DFT results

compound	symmetry	case	theory	remark	result	experimental value
2H-stannic sulfide	-	neutral tin self-interstitial, 27-atom simulation cell	PBE+D3(BJ)	-	calculated electronic gap between occupied and empty levels 0.000 eV	-
TiSc2SiO7	Cm, monoclinic	-	PBEsol	-	compression modulus 146 GPa	-
argentic oxide	P4_2/mmc, tetragonal	nitrogen dopant on an oxygen site, with 25% nitrogen	SCAN	-	DOS within ~0.4 eV of E_F 0.398 states/eV per atom	-
AlAg3	Pm-3m	neutral Al-on-Ag antisite, 32-atom cell	PBE	-	average nearest-neighbor outward relaxation at the defect site -0.023 Å; maximum host-atom displacement Δr_max 0.058 Å	-
Ga3Al2P5	R3m	(11-20) surface, 5.8 Å film	PBEsol	-	surface energy σ 0.98 J/m2	-
Sn2AgPd2(11-20)	P3m1, trigonal	4.4 Å slab	r²SCAN	doubtful	DOS within ~0.2 eV of E_F 0.452 states/eV per atom	-
zirconium oxide sulfide(001)	P2_13, cubic	5.7 Å slab	PBE	-	surface energy σ 1.08 J/m2	-
monteponite (cadmium monoxide)	-	(001) surface, 7.0 Å slab	SevenNet-l3i5 (machine-learned potential)	-	surface energy σ 0.52 J/m2	CdO (Fm-3m): mean surface energy 0.5 J/m² (rough surface enthalpy from heat of dissolution of powder, heat of solution calorimetry)
Ga3As2Bi	P1	Ge substituting for Ga (site 5 of 6), 1 in 12	LDA	doubtful: it includes the strain energy of another functional's geometry	substitution energy 0.74 eV	-
aluminum(III) oxide	R3m, rhombohedral	neutral vacant oxygen site (site 3 of 3), Al-rich case, periodic cell with 35 atoms	r²SCAN	-	formation enthalpy 1.97 eV	-
SnHf4GeSi2O16	P-4m2, tetragonal	neutral vacant oxygen site (site 3 of 4), 24-atom simulation cell	PBEsol	-	calculated maximum bandgap in the neighbourhood of the Fermi energy 2.094 eV; calculated electronic gap between occupied and empty levels 2.094 eV	-
V2ScN2Br	P-6m2, hexagonal	-	PBE	-	cell parameter a 3.123 Å; lattice constant c 9.375 Å	-
Hf2TiCN2	P3m1	P substituting for C, 1 in 4	r²SCAN	-	substitution energy 1.50 eV	-
pyrite palladium diselenide(100)	-	9.3 Å slab	LDA	-	calculated E_gap 0.00 eV	bulk PdSe2 (layered pentagonal, Pbca): band gap 0.5 eV (optical transmission and reflection)
PbF2	-	(001) film, about 8 Å thick, with Sn for the outermost Pb	HSE06	-	ionization potential 7.09 eV	-
aurous bromide	Fddd, orthorhombic	sulfur dopant on a bromine site, doped at 1 in 16, biaxially strained by +2% in the (110) plane	PBE	-	net spin magnetisation per cell 1 μB; maximum spin magnetic moment on a single atom 0.354 μB	-